First-principles data

ordered W0.5Mo0.5Pt in No. 25 was studied in DFT-r2SCAN, where its N(E) within ~0.4 eV of EF equals 0.591 states/eV per atom.

A neutral Ge vacancy in stannite CdCu2GeSe4 (32-atom cell) was studied in DFT-PBE (remark: doubtful), where its M_tot per cell equals 0.490 μB and its maximum local spin moment equals 0.025 μB.

F substituting for O in anatase TiO2 in I41/amd (under +2.4% of biaxial strain in the (001) plane, 1 in 20) was studied in BLYP (remark: doubtful: it includes the strain energy of another functional's geometry), where its substitution energy equals -0.62 eV.

GeBi2Sb2Te7 in No. 156 was studied in rev-vdW-DF2, where its lattice parameter along the a axis equals 4.349 angstrom and its cell parameter along the c axis equals 23.67 angstrom.

Experimentally, Al2O3 (R-3c) has a formation enthalpy of -1675.7 kJ/mol (α). corundum (Al2O3) was studied in r2SCAN+rVV10, where its heat of formation equals -3.37 eV atom⁻¹.

An isolated sheet of MoWS2Te2 in No. 6 (1 layer) was studied in PET-OMat-S (machine-learned potential) (remark: doubtful: it includes the strain energy of another functional's geometry), where its heat of formation equals -0.41 eV atom⁻¹.

An isolated sheet of InScBiSbTe6 was studied in DFT-r2SCAN (remark: doubtful), where its ionisation energy equals 5.32 eV.

Within PBE+D3, a sheet of CdGeI6 in P312 (4 layers) (remark: doubtful) is found to have a workfunction of 5.97 eV.

Within DFT-PBEsol, thortveitite-type Lu2Si2O7 is found to have a compression modulus of 154 GPa.

Si7C in P3m1 was studied in TPSS, where its N(E) within ~0.4 eV of EF equals 0.081 states/eV per atom.

ZnMg3S3O in No. 38 was studied in SevenNet-0 (machine-learned potential), where its heat of formation equals -1.45 eV atom⁻¹.

When TiSrO3 (I4/mcm) is measured, a = 5.511, c = 7.796 Å (diffraction). When TiSrO3 (Pm-3m) is measured, the density is 5.13 g/cm³ (synthetic). antiferrodistortive TiSrO3 was studied in DFT-r2SCAN, where its lattice parameter along the a axis equals 5.528 angstrom, its cell parameter along the c axis equals 7.839 angstrom, its density ρ equals 5.087 g/cm^3, its mean nearest-neighbour (NN) spacing equals 2.103 angstrom and its Ti–neighbour distance averaged over the 6 closest atoms equals 1.959 angstrom.